Simulation summary

| Crystal | Space group | Functional | Remark | Result | experiment |
|---|---|---|---|---|---|
| monoclinic Eu₅SiO₄Cl₆ | C2/c | r²SCAN | - | maximum on-site magnetic moment 6.76 Bohr magnetons; saturation magnetization 1.22 T; energetic preference for ferromagnetism over the lowest-lying alternative ordering 2 meV per magnetic atom | - |
| monoclinic Sr₂CoO₄ | P2₁ | r²SCAN | - | maximum on-site magnetic moment 2.90 Bohr magnetons; saturation magnetization 0.00 T; energetic preference for ferromagnetism over the lowest-lying alternative ordering -12 meV per magnetic atom | - |
| orthorhombic KFe₂Se₃ | Cmcm | r²SCAN | - | maximum on-site magnetic moment 3.19 Bohr magnetons; saturation magnetization 0.00 T; energetic preference for ferromagnetism over the lowest-lying alternative ordering -467 meV per magnetic atom | ordered moment 2.1 μB (for Fe, 5 K, neutron powder diffraction) |
| FeF2 | C2/m | r2SCAN+U | - | maximum on-site magnetic moment 3.45 Bohr magnetons; saturation magnetization 0.25 T; energetic preference for ferromagnetism over the lowest-lying alternative ordering -15 meV per magnetic atom | FeF2 (amorphous): saturation moment per atom 1.3 μB (film, approximate; saturated at high field, below 21 K, magnetization); FeF2 (rutile, P42/mnm): ordered moment 4.05 μB (powder, for Fe, neutron diffraction) |
| tetragonal Cs₂PdBrCl₄ | P4/mmm | HSEsol | - | maximum on-site magnetic moment 0.24 Bohr magnetons; saturation magnetization 0.02 T | - |
| monoclinic MnUO₄(CO₃) | P2 | r2SCAN+rVV10 | the magnetic order is undecided | maximum on-site magnetic moment 2.54 Bohr magnetons; saturation magnetization 0.09 T; energetic preference for ferromagnetism over the lowest-lying alternative ordering -1 meV per magnetic atom | - |
| triclinic Ag₃CuF₆ | P1̄ | r2SCAN+rVV10 | - | maximum on-site magnetic moment 1.07 Bohr magnetons; saturation magnetization 0.00 T; energetic preference for ferromagnetism over the lowest-lying alternative ordering -18 meV per magnetic atom | - |
| PdGeTeO6 | P312 | r²SCAN | - | maximum on-site magnetic moment 1.36 Bohr magnetons; saturation magnetization 0.00 T; energetic preference for ferromagnetism over the lowest-lying alternative ordering -42 meV per magnetic atom | - |
| monoclinic NaCa₂Fe₂O₅ | C2 | r2SCAN+U | - | maximum on-site magnetic moment 4.03 Bohr magnetons; saturation magnetization 0.00 T; energetic preference for ferromagnetism over the lowest-lying alternative ordering -3.2 meV per magnetic atom | - |
| Be2MnO3 | Cc | r²SCAN | - | maximum on-site magnetic moment 3.87 Bohr magnetons; energetic preference for ferromagnetism over the lowest-lying alternative ordering -163 meV per magnetic atom | - |
| monoclinic Fe₂V₂O₅F₃ | Pm | r2SCAN+U | - | maximum on-site magnetic moment 3.69 Bohr magnetons; saturation magnetization 0.00 T; energetic preference for ferromagnetism over the lowest-lying alternative ordering -36 meV per magnetic atom | - |
| tetragonal MoFe₆Al | P4/mmm | r²SCAN | - | maximum on-site magnetic moment 2.74 Bohr magnetons; saturation magnetization 1.63 T; magnitude of the spin polarization at the Fermi level 4 %; energetic preference for ferromagnetism over the lowest-lying alternative ordering 85 meV per magnetic atom | - |
| K2ReMnH6 | Fm-3m | r²SCAN | - | maximum on-site magnetic moment 3.89 Bohr magnetons; saturation magnetization 0.00 T; energetic preference for ferromagnetism over the lowest-lying alternative ordering -58 meV per magnetic atom | - |
| Cu3Mn2O4F2 | C2/m | r²SCAN | - | maximum on-site magnetic moment 2.93 Bohr magnetons; saturation magnetization 0.00 T; energetic preference for ferromagnetism over the lowest-lying alternative ordering -15 meV per magnetic atom | - |
| quadruple perovskite CaCu3Mn4O12 | Im-3 | r²SCAN | - | maximum on-site magnetic moment 2.42 Bohr magnetons; saturation magnetization 0.57 T; energetic preference for ferromagnetism over the lowest-lying alternative ordering 15 meV per magnetic atom | - |
| Sr2VWO6 | I4/m | r2SCAN+U | - | maximum on-site magnetic moment 1.49 Bohr magnetons; saturation magnetization 0.00 T; energetic preference for ferromagnetism over the lowest-lying alternative ordering -29 meV per magnetic atom | - |
| tetragonal Tl₂CoPtF₆ | P4/mmm | r2SCAN+U | - | maximum on-site magnetic moment 2.59 Bohr magnetons; saturation magnetization 0.00 T; energetic preference for ferromagnetism over the lowest-lying alternative ordering -111 meV per magnetic atom | - |
| monoclinic Co₂Fe₃VO₈ | C2/m | r2SCAN+U | - | maximum on-site magnetic moment 3.96 Bohr magnetons; saturation magnetization 0.24 T; energetic preference for ferromagnetism over the lowest-lying alternative ordering -177 meV per magnetic atom | - |
| monoclinic La₂CoTiO₆ | C2/m | r2SCAN+U | - | maximum on-site magnetic moment 2.59 Bohr magnetons; saturation magnetization 0.00 T; energetic preference for ferromagnetism over the lowest-lying alternative ordering -5 meV per magnetic atom | La2CoTiO6 (P21/c): ordered moment 2.88 μB (for Co, 1.5 K, neutron powder diffraction) |
| tetragonal Ni₂FeCl₆ | P4₂/mnm | r2SCAN+U | - | maximum on-site magnetic moment 3.60 Bohr magnetons; saturation magnetization 0.00 T; energetic preference for ferromagnetism over the lowest-lying alternative ordering -38 meV per magnetic atom | - |
| monoclinic U₂TaC₂ | C2/m | r²SCAN | - | maximum on-site magnetic moment 0.25 Bohr magnetons; magnitude of the spin polarization at the Fermi level 0.0 % | - |
| LaGd3O4Br4 | Amm2 | r2SCAN+D3 | - | maximum on-site magnetic moment 6.85 Bohr magnetons; saturation magnetization 0.00 T; energetic preference for ferromagnetism over the lowest-lying alternative ordering -4 meV per magnetic atom | - |
| MgNiBr4 | R-3m | r2SCAN+rVV10 | the magnetic order is undecided | maximum on-site magnetic moment 1.55 Bohr magnetons; saturation magnetization 0.16 T; energetic preference for ferromagnetism over the lowest-lying alternative ordering 0.0 meV per magnetic atom | - |
| tetragonal SrEuOs₄P₄ | P4/mmm | r²SCAN | - | maximum on-site magnetic moment 6.79 Bohr magnetons; saturation magnetization 0.44 T; magnitude of the spin polarization at the Fermi level 14 %; energetic preference for ferromagnetism over the lowest-lying alternative ordering 2 meV per magnetic atom | - |